Simulation summary

rhombohedral CsLaTe2 (R3m) | DFT (r2SCAN) | calculated band-gap energy 2.09 eV
PdPtF6 (R-3) | rev-vdW-DF2 | calculated band-gap energy 0.00 eV
MgZn2N2 (P-3m1), +1% biaxial strain in the (0001) plane | DFT (r2SCAN) | energy difference ΔE with respect to the unstrained lattice 1.934 meV atom⁻¹ | ⟨σ∥⟩ (tension positive) 2.945 GPa
tetragonal Pt5AgSi (P4/mmm) | r²SCAN+SOC | mean atomic volume 15.6 Å³ per atom
cubic Ta2WIr (Fm-3m) | LDA (VWN) (remark: doubtful) | electronic DOS in a window of about ±0.2 eV centered on the Fermi energy 0.713 states/eV per atom | Fermi-surface average of vF 4.200 10⁵ m/s
trigonal Co2AgGa2 (P-3m1) | hybrid DFT (HSE06) | magnetic moment per atom 0.78 Bohr magnetons per atom
orthorhombic BaCaBi2O4I2 (Amm2), under biaxial strain of +1% in the (001) plane | DFT (PBEsol) | calculated band-gap energy 2.77 eV
Ta2WCo (Fm-3m) | hybrid DFT (HSE06) | mean atomic volume 16.0 Å³ per atom
stannite-type Cu2ZnSiTe4 | DFT (r2SCAN) | minimum optical phonon frequency ω_min at the Γ point (imaginary modes negative) 57.02 cm-1
orthorhombic Pb4Ir2Pt2C3N (Fmmm) | DFT (PBEsol) (remark: doubtful: two programs disagree under PBEsol) | mean atomic volume 18.6 Å³ per atom
monoclinic Cs2RbKF4 (P2/m), constrained to the Cs2RbTlF4 lattice | HSE12s (remark: without LO-TO splitting) | ω_max(Γ) 236 cm-1
monoclinic Cs4AuI2Cl (P2/m) | DFT (PBEsol) (remark: without LO-TO splitting) | ω_max(Γ) 95 cm-1
orthorhombic AgCNS | DFT (r2SCAN) | mean atomic volume 20.2 Å³ per atom; vs experiment: volume 20.16 Å³/atom (diffraction)
orthorhombic KRbZnSe2 (Ima2) | r²SCAN+D3(BJ) | mixing energy relative to K2ZnSe2 and Rb2ZnSe2 in the Ibam structure 4.796 meV atom⁻¹
Ta2VN3 (P-62c) | WC | electronic DOS in a window of about ±0.4 eV centered on the Fermi energy 0.258 states/eV per atom
monoclinic TaV2N (C2/m) | mBEEF (remark: doubtful: it includes the strain energy of another functional's geometry) | ΔEf -0.76 eV atom⁻¹